First-principles data

AlGa2PAs2 in No. 156; GGA-PBEsol; θ_D from elastic constants 376.3 K
Mn2CuLiO4 in No. 2, (001) plane strained biaxially by -3.6%; GGA-PBE; highest spin magnetic moment among all atomic sites 3.616 Bohr magnetons
ordered AgTa0.5Nb0.5O3 in No. 146, (0001) plane strained biaxially by -3%; HSE; calculated band gap E_g 2.78 eV
TaO2F in No. 123; HSE06@PBE; calculated minimum direct band gap 4.383 eV; vs measured: TaO2F (perovskite-type with empty A site, Pm-3m): band gap = 4.1 eV (powder, diffuse reflectance)
greenockite (CdS), (0001) plane strained biaxially by -0.75%; GGA-PBE; cell volume per atom 25.9 Å3/atom; vs measured: unstrained CdS (P63mc): volume = 25.12 Å³/atom (diffraction)
IrPt7 in Cmmm, -1% biaxial strain in the (001) plane; GGA-PBEsol; cell volume per atom 14.8 Å3/atom
ordered W0.5Mo0.5 in No. 67, at 3 GPa; PET-OMat-S (machine-learned potential); cell volume per atom 15.8 Å3/atom
Pb3S2Se in No. 164, +1.5% strain applied along the [0001] axis; GGA-PBE; cell volume per atom 28.1 Å3/atom
ordered Sn0.75Si0.25O2 in No. 148, (0001) plane strained biaxially by -1%; GGA-PBEsol; calculated minimum direct band gap 1.498 eV
AlN in F-43m, +0.8% uniaxial strain along [111]; GGA-PBE; E_strained − E_unstrained 0.847 meV per atom; axial stress under uniaxial loading (tensile positive) 3.238 GPa
SnNbS4, freestanding sheet; GGA-PBEsol; DOS within ~0.2 eV of E_F 0.495 states/eV per atom
WTl2Cl6 in No. 225; GGA-PBEsol; cell volume per atom 25.1 Å3/atom
Hf3S4Se2 in Cm; PBE+D3(BJ); hole eff. mass (directional harmonic avg.) 0.313 m0
WSSe, freestanding sheet; GGA-PBE (remark: doubtful); ionization energy 5.77 eV
PtSnS2Se2 in No. 156, [11-20]–[0001] shear strain: +1.12%; SevenNet-l3i5+D3(BJ) (machine-learned potential); E_strained − E_unstrained 0.176 meV per atom; shear component of the stress tensor 0.242 GPa
ordered In0.5Ga0.5Te, freestanding sheet; PBE+D3; mean in-plane stiffness (2D Young's modulus) 47.25 N/m
Sn3TiS6Se2 in No. 8, (001) plane strained biaxially by +1.2%; GGA-PBEsol; cell volume per atom 23.6 Å3/atom
ordered NiSi0.125Ge0.875 in No. 6, (001) plane strained biaxially by +1.6%; GGA-PBEsol; unit-cell edge length a 5.404 Å; length of lattice vector b 3.470 Å; unit-cell edge length c 11.22 Å; ρ 7.940 g/cm³; avg. NN distance r_NN 2.328 Å; shortest Ni–X distance (X in the first shell) 2.275 Å
ordered CuIn0.5Ga0.5O2 in No. 164; r²SCAN+D3(BJ); m_e* 0.49 m0
InSc2YN4 in No. 10, +0.5% strain applied along the [001] axis; GGA-PBE (remark: without LO-TO splitting); top zone-centre optical mode 593 cm-1
Zr2ScKO6 in No. 38; MACE-MPA-0+D3(BJ) (machine-learned potential); cell volume per atom 14.5 Å3/atom
LaB6 in No. 221, +1.5% strain applied along the [001] axis; PET-OMat-S (machine-learned potential); cell volume per atom 10.4 Å3/atom; vs measured: unstrained LaB6 (Pm-3m): volume = 10.26 Å³/atom (diffraction)
GaAlBaO3Br2 in No. 190; GGA-PBEsol (remark: doubtful); hole eff. mass (directional harmonic avg.) 0.751 m0
scheelite-type RuKO4; GGA-PBEsol; highest spin magnetic moment among all atomic sites 0.358 Bohr magnetons; vs measured: ordered moment = 0.57 μB (for Ru, 3.5 K, neutron powder diffraction)
Hf2SnS3Se3, sheet, +3% biaxial strain in its plane; GGA-PBE; ionization energy 6.19 eV
Ga7P4As3 in No. 146; PET-MAD-S 1.6 (machine-learned potential); G_H 44.96 GPa; modulus of elasticity (Hill average) 111.3 GPa; C11 138.3 GPa; C12 41.19 GPa; C13 32.13 GPa; C33 148.0 GPa
6H-SiC in No. 186, P63mc symmetry prior to optimization; GGA-PBEsol; ρ 3.228 g/cm³; avg. NN distance r_NN 1.884 Å; unit-cell edge length a 3.077 Å; unit-cell edge length c 15.10 Å; shortest Si nearest-neighbor distance 1.883 Å; vs measured: density = 3.21 g/cm³ (6H, calculated from cell, X-ray), a = 3.081, c = 15.117 Å (6H, 297 K, Debye-Scherrer)
ordered Al0.5In0.5P0.5As0.5 in No. 160; GGA-PBE; cell volume per atom 24.9 Å3/atom
ordered CrP0.5As0.5 in No. 31, +2% strain applied along the [010] axis; GGA-PBE (remark: doubtful); net magnetic moment μ 0.43 μ_B/atom
AsSbSTe2, freestanding sheet, both in-plane lattice constants changed by +1.6%; DFT-LDA; E_strained − E_unstrained 4.172 meV per atom; mean in-plane 2D stress (positive = tensile) 1.507 N/m
Pd6AlBBi in No. 174; PET-OMat-S (machine-learned potential); C44 48.44 GPa; Poisson's ratio ν_H in the Hill approximation 0.396; speed of sound (longitudinal, polycrystalline) 4.053 km s⁻¹; transverse elastic wave velocity in the polycrystal 1.680 km s⁻¹; θ_D from elastic constants 227.7 K
Ti2ZrBa3O9 in No. 123; r²SCAN; m_e* 0.71 m0